## CaZrO3 in Cmcm
DFT-PBEsol results
formation energy: -3.4 eV/atom
experiment: CaZrO3 (perovskite, Pnma): formation enthalpy = -1766.9 kJ/mol (298.15 K)

## V2CrRuN4 in P3m1, -3.6% uniaxial strain along [1-100]
DFT (LDA) results
density of states within about 0.2 eV of the Fermi level: 0.605 states/eV per atom

## Ta3Co in Cmmm, at 8 GPa
optB88-vdW results
density of states within about 0.2 eV of the Fermi level: 1.098 states/eV per atom
mean Fermi velocity: 3.072 10⁵ m/s

## trigonal BaSi2 in P-3m1
WC results
volume: 25 Å³/atom
experiment: volume = 25.20 Å³/atom (diffraction)

## 1T-TiSe2, at 4 GPa, started as octahedral (1T)
r2SCAN+D3(BJ) results
density of states within about 0.2 eV of the Fermi level: 0.254 states/eV per atom
mean Fermi velocity: 3.866 10⁵ m/s
enthalpy relative to the R-3m structure: -79.72 meV/atom

## RhPt2NiAl4 in Cmmm
DFT (r2SCAN) results
volume: 13 Å³/atom

## C5H5FBrN in P21/m
HSE06+D3 results
remark: doubtful
hole mass (harmonic mean over directions): 2.584 m_e

## WSSe in Pm, +2.25% uniaxial strain along [001], other dimensions held
HSE06@PBE results
calculated band gap: 1.5 eV
experiment: WSSe (P3m1): optical gap = 1.89 eV (film, 1 layer, 4 K, reflectance contrast and photoluminescence)

## WGaF6 in F-43m
r2SCAN+SOC results
calculated band gap: 0.0 eV

## WRu5 in P-62m
DFT-PBEsol results
density of states within about 0.2 eV of the Fermi level: 0.755 states/eV per atom

## Bi6TeO12 in R-3
SevenNet-l3i5 (machine-learned potential) results
volume: 16 Å³/atom

## CdAl4P4Te in R3m
AM05 results
remark: doubtful: it includes the strain energy of another functional's geometry
formation energy: -0.4 eV/atom

## Ga4Al2N5P in Cm
SevenNet-l3i5 (machine-learned potential) results
shear modulus (Hill average): 69.85 GPa
Young's modulus (Hill average): 179.7 GPa
Poisson's ratio (Hill average): 0.286
Vickers hardness (empirical estimate): 10.55 GPa
longitudinal speed of sound in a polycrystal: 6.990 km/s
transverse speed of sound in a polycrystal: 3.826 km/s

## body-centered cubic Ta, +0.5% biaxial strain in the (111) plane
GAM results
density of states within about 0.2 eV of the Fermi level: 1.332 states/eV per atom
mean Fermi velocity: 5.520 10⁵ m/s
energy relative to the unstrained cell: 1.000 meV/atom
mean in-plane stress, positive in tension: 2.042 GPa

## MnAu5Al in P4/mmm
AM05 results
net magnetic moment: 0.0 μB/atom

## CaYLi2Ga2 in P-3m1
PET-OMat-S (machine-learned potential) results
bulk modulus: 33 GPa

## Zr3Rh2PdAlIn2 in Amm2, -1% biaxial strain in the (001) plane
rev-vdW-DF2 results
calculated band gap: 0.0 eV

## ZrPdNiAl in P-6m2
PET-OMat-S (machine-learned potential) results
lowest optical phonon at the zone centre (negative if imaginary): 94.85 cm⁻¹

## Ta3MnO8 in Cm, on the lattice of V3MnO8
HISS results
largest spin moment on one atom: 3.962 μB

## MoAsP in Pca21, -1% biaxial strain in the (001) plane
PET-MAD-S 1.6 (machine-learned potential) results
volume: 16 Å³/atom

## C18H16N2O4 in P-1, -2% biaxial strain in the (100) plane
r2SCAN+D3(BJ) results
energy relative to the unstrained cell: 0.397 meV/atom
mean in-plane stress, positive in tension: -0.388 GPa

## Ag5Al4 in Immm, -1.2% biaxial strain in the (010) plane
DFT (r2SCAN) results
longest distance from Al to its first shell of neighbours: 2.995 Å
strain normal to the (010) plane: 2.267 %

## Zr3Co2Cu3 in P-62m, -1.5% uniaxial strain along [0001]
PET-MAD-S 1.6 (machine-learned potential) results
volume: 15 Å³/atom

## LaZrNO2 in Imma
DFT-PBEsol results
volume: 14 Å³/atom

## Ga2As2Se3Te3 in P2/m, +0.5% uniaxial strain along [010]
PET-MAD-S 1.6 (machine-learned potential) results
volume: 26 Å³/atom

## CaSnO2 in Pmmn
mBEEF results
onset of strong absorption (10 per μm): 0.876 eV
reflectance at 589 nm: 9.186 %
refractive index at 589 nm: 1.841
extinction coefficient at 589 nm: 0.194
refractive index at 193 nm: 1.802
extinction coefficient at 193 nm: 1.306

## CoPdAu2Sn4 in C2/m, -0.8% biaxial strain in the (100) plane
DFT (r2SCAN) results
lattice constant a: 13.00 Å
lattice constant b: 4.126 Å
lattice constant c: 7.179 Å
density: 10.66 g/cm³
mean distance to the nearest neighbour: 2.644 Å
shortest distance from Au to its first shell of neighbours: 2.692 Å

## Pt3AgGa2 in P4/mmm
DFT-PBEsol results
lowest optical phonon at the zone centre (negative if imaginary): 29.75 cm⁻¹
reflectance at 589 nm: 52.79 %
refractive index at 589 nm: 2.909
extinction coefficient at 589 nm: 3.061
refractive index at 193 nm: 2.194
extinction coefficient at 193 nm: 1.883

## Y3CuSe6 in P-1
DFT-PBEsol results
density of states within about 0.2 eV of the Fermi level: 0.217 states/eV per atom
shear modulus (Hill average): 21.44 GPa
Young's modulus (Hill average): 56.56 GPa
Poisson's ratio (Hill average): 0.319
longitudinal speed of sound in a polycrystal: 3.812 km/s
transverse speed of sound in a polycrystal: 1.965 km/s

## Fe3Ni4 in R3
EAM (force field) results
volume: 11 Å³/atom

## SrCa2Cu9 in R-3m, -3% biaxial strain in the (0001) plane
EV93 results
density of states within about 0.4 eV of the Fermi level: 0.448 states/eV per atom

## RuAl2B2 in P4/mbm
DFT (r2SCAN) results
elastic constant C33: 394.7 GPa
elastic constant C44: 72.76 GPa
Poisson's ratio (Hill average): 0.263
longitudinal speed of sound in a polycrystal: 8.243 km/s
transverse speed of sound in a polycrystal: 4.676 km/s
elastic Debye temperature: 711.1 K